Simulation summary

MgZn<sub>2</sub>O<sub>3</sub> (space group P3m1), ε_[11-20] = +2.4%, uniaxial / rigid-ion Morse (force field) / energy relative to the unstrained cell 1.856 meV/atom / uniaxial stress, positive in tension 2.070 GPa
α-oxygen, under 3 GPa / r2SCAN+D3(BJ) / electron effective mass 1.66 electron masses
Cu2TiSeTe2 (space group Cmc21) / SevenNet-0 (machine-learned potential) / shear modulus (Hill average) 16.43 GPa / Young's modulus (Hill average) 44.23 GPa / Poisson's ratio (Hill average) 0.346 / longitudinal speed of sound in a polycrystal 3.316 km/s / transverse speed of sound in a polycrystal 1.607 km/s / elastic Debye temperature 191.4 K
uranium nitride chloride (space group P4/nmm) / vdW-DF2 / largest spin moment on one atom 1.988 μB
Pb3GeSe4 (space group R-3m) / N12 (remark: doubtful: it includes the strain energy of another functional's geometry) / formation energy -0.25 eV per atom
vanadium dioxide (space group C2/m) / MACE-MPA-0 (machine-learned potential) / volume 11.0 Å³ per atom; vs experiment: VO2 (P21/c): volume = 9.84 Å³/atom (diffraction)
Sc4BiSe3 (space group P2/c) / GGA-PBEsol / formation energy -1.41 eV per atom
ordered MnS<sub>0.25</sub>Se<sub>0.75</sub> (space group Amm2) / PET-OMat-S (machine-learned potential) (remark: not the ground state) / volume 25.2 Å³ per atom
Au3Sn (space group Fm-3m) / PET-MAD-S 1.6 (machine-learned potential) / elastic constant C11 84.03 GPa / elastic constant C12 108.0 GPa / elastic constant C44 13.77 GPa
CdHg<sub>4</sub>SeTe<sub>4</sub> (space group Imm2), biaxial ε<sub>∥</sub> = -3%, (001) plane / r2SCAN+rVV10 / volume 32.8 Å³ per atom
C<sub>5</sub>Cl<sub>3</sub>BrOS (space group P2<sub>1</sub>/c) / HSE06+D3 / theoretical smallest direct gap 3.829 eV
Ca<sub>2</sub>Zn<sub>5</sub>Al<sub>2</sub> (space group P4/mmm) / rSCAN (remark: doubtful) / density of states within about 0.2 eV of the Fermi level 0.396 states/eV per atom
Zr<sub>2</sub>GeAs<sub>3</sub> (space group P-4m2) / N12-SX / theoretical band gap 0.00 eV
indium antimonide (space group R-3m) / vdW-DF-C09 / volume 28.2 Å³ per atom; vs experiment: InSb (F-43m): volume = 34.12 Å³/atom (diffraction)
Y<sub>3</sub>AuZn<sub>2</sub>Al<sub>3</sub> (space group P-62m), using the Y<sub>3</sub>NiZn<sub>2</sub>Al<sub>3</sub> cell parameters / r²SCAN / density of states within about 0.2 eV of the Fermi level 0.402 states/eV per atom
CaAl2Se2S2 (space group P-4) / SCAN0 / theoretical smallest direct gap 5.604 eV